Task: estimate the the learned potential PET-MAD, at its own relaxed structure and not DFT's result for the Sc-Ir-Zn compound ScIrZn in #62.
Answer: volume after relaxation with a machine learning potential 16.83 Å3/atom, E_f (MLIP energies, MLIP-relaxed geometries) -0.751 eV atom⁻¹ and formation energy with respect to competing phases, with relaxations and energies from the same ML interatomic potential 43 meV/atom

Task: estimate the r2SCAN+rVV10 result for K2H7F9 in #1.
Answer: mass per unit volume 1.84 g/cm3, energy above the convex hull of competing phases 19 meV/atom and atomization energy per atom 3.50 eV atom⁻¹

Task: estimate the DFT (PBE) result for the hexagonal antiperovskite Ba3LiN (10-10) surface.
Answer: work function 2.64 eV

Task: estimate the HSE (32% exact exchange) result for the Sn point defect in the Al28Ga19In1N48 host.
Answer: formation energy ΔE_f from strain-free parent binaries 22 meV per cation

Task: estimate the r2SCAN+rVV10 result for the Ba-Sr-Pt compound BaSrPt2 in #59.
Answer: mass per unit volume 9.32 g/cm3, energy above the convex hull of competing phases 41 meV/atom, atomization energy per atom 4.91 eV atom⁻¹ and N(E_F) 0.10 per eV per atom

Q: What does r2SCAN meta-GGA give for TlZnCl3 (thallium zinc chloride) in #194?
A: The ε_elec from r2SCAN is 3.87.

Task: estimate the DFT (PBE) result for the (100) surface of B19 WIr in Pmma.
Answer: work function 4.96 eV

Task: estimate the r2SCAN meta-GGA result for the Ti-Ni-Cu-Hg compound Ti4Ni2Cu2Hg3 in #139.
Answer: mass per unit volume 9.97 g/cm3, energy above the convex hull of competing phases 84 meV/atom, atomization energy per atom 3.51 eV atom⁻¹ and N(E_F) 0.64 per eV per atom

Q: What does PBE against the same mixture give for K3Bi4Te8 in P-3m1 (compare: mixture)?
A: The PBE energy relative to the mixture of competing phases is 44 meV/atom.

Task: estimate the RPBE result for the (001) surface of Ti-Pd compound TiPd2 in #139.
Answer: E_ads(H) from RPBE -0.16 eV, RPBE E_ad(CO) -0.86 eV and E_ads(H) − E_ads(CO) (RPBE) 0.70 eV

Task: estimate the r2SCAN meta-GGA result for the Y-Co-Ni-Sn compound Y4Co2Ni2Sn in #71.
Answer: largest atomic magnetic moment 1.54 μ_B, saturation magnetic polarisation J_s 0.00 T, absolute DOS spin polarization at E_F 0.0 % and magnetic energy difference ΔE = E_other − E_FM (lowest-energy other order) -33 meV per magnetic atom

Q: What does r2SCAN meta-GGA give for Sc3Na5O6F2 in #166?
A: The mass per unit volume is 3.40 g/cm3, the energy above the convex hull of competing phases is 2 meV/atom and the atomization energy per atom is 5.34 eV atom⁻¹.

Task: estimate the VASP (PBEsol with hybrid band edges) result for SnS, doped with 10^18.53 cm⁻³ Tl, grown at 400 °C with anion share 1.
Answer: log10 p (cm^-3) 18.94 and chemical-potential supersaturation -0.450 eV

Task: estimate the VASP (PBEsol with hybrid band edges) result for Nb-doped WS2 (10^17 cm⁻³) grown at 900 °C with an anion share of 0.
Answer: log10 p (cm^-3) 16.32 and chemical-potential supersaturation -1.08 eV

Task: estimate the HSE06 hybrid DFT result for InBaGeH in #156.
Answer: calculated E_gap 0.00 eV

Task: estimate the r2SCAN+rVV10 result for RbZr4N5 (rubidium zirconium nitride) in #186.
Answer: net magnetization 0.00 μB per atom

Task: estimate the r2SCAN meta-GGA result for UPt3Ge (uranium platinum germanide) in #99.
Answer: net magnetization 0.00 μB per atom

Task: estimate the r2SCAN meta-GGA result for Dy2Ru3Ge5 (dysprosium ruthenium germanide) in #128.
Answer: mean atomic volume 17.2 Å3/atom
Experiment gives it a volume of 17.01 Å³/atom (298 K, diffraction).

Q: What does r2SCAN meta-GGA give for the (001) surface of CsNi2Sb2 (cesium nickel antimonide) in #139 (non-spin-polarized)?
A: The γ_surf is 0.29 J/m2.

Task: estimate the r2SCAN meta-GGA result for the (0001) surface of LiRh in P-6m2.
Answer: γ_surf 1.30 J/m2

Q: What does VASP (PBE, half hole) give for a surface with F–Si(O)(O)–S–Si–OH dimers at an applied strain of −1.5%?
A: The core-level shift (CLS) of O 1s is 0.08 eV and the ΔBE(Si 2p, right atom) is 1.47 eV.

Task: estimate the r2SCAN meta-GGA result for Ge in −4% strained Si(001) in the presence of Sb (Δμ = −0.04 eV).
Answer: surface energy per unit area 0.398 J/m2, chemical potential at which the surface clears -0.940 eV, absolute chemical potential offset from the nearest phase boundary 0.90 eV and seg. energy -0.0419 eV

Task: estimate the RPBE result for the tetragonal CuZr2 (110) surface.
Answer: E_ads(N) from RPBE -2.79 eV

Task: estimate the r2SCAN meta-GGA result for the Th2SbO2 (103) surface in #139.
Answer: γ_surf 0.97 J/m2

Task: estimate the r2SCAN meta-GGA result for the Y-Ni-Pd-Tl compound Y3Ni2PdTl3 in #174.
Answer: net magnetization 0.00 μB per atom

Task: estimate the r2SCAN meta-GGA result for Li2CdCl4 (lithium cadmium chloride) in #74.
Answer: hole polaron level above the VBM 2.89 eV, self-trapping energy E_ST of a hole 1.01 eV and energy barrier for small-polaron hopping of holes 0.21 eV

Q: What does r2SCAN meta-GGA give for the (101) surface of Mg-Au compound Mg2Au in #62?
A: The γ_surf is 0.92 J/m2.

Task: estimate the VASP (PBEsol with hybrid band edges) result for Li-doped CuBr (10^16 cm⁻³) grown at 100 °C with an anion share of 1.
Answer: log10 p (cm^-3) 15.26, acceptor transition level relative to the VBM 0.238 eV, log10 of the number of compensating elementary charges per cm³ 18.44 and chemical-potential supersaturation -0.434 eV

Q: What does r2SCAN meta-GGA give for MoNa3O3N in #31?
A: The net magnetization is 0.00 μB per atom.

Q: What does r2SCAN meta-GGA give for TiTa4C5 (titanium tantalum carbide) in #87?
A: The mean atomic volume is 10.9 Å3/atom.

Task: estimate the r2SCAN+rVV10, against HSE06's band edges result for H at an interstitial site (H_{i}) in In2ThBr6 (indium thorium bromide) in #15.
Answer: depth of the defect's deepest level from the nearer band edge 1.58 eV, donor level below the CBM 1.93 eV and acceptor level of interstitial hydrogen above the valence-band maximum 1.58 eV

Q: What does r2SCAN+D4 give for ZnHgPo2O6 in #146?
A: The net magnetization is 0.00 μB per atom.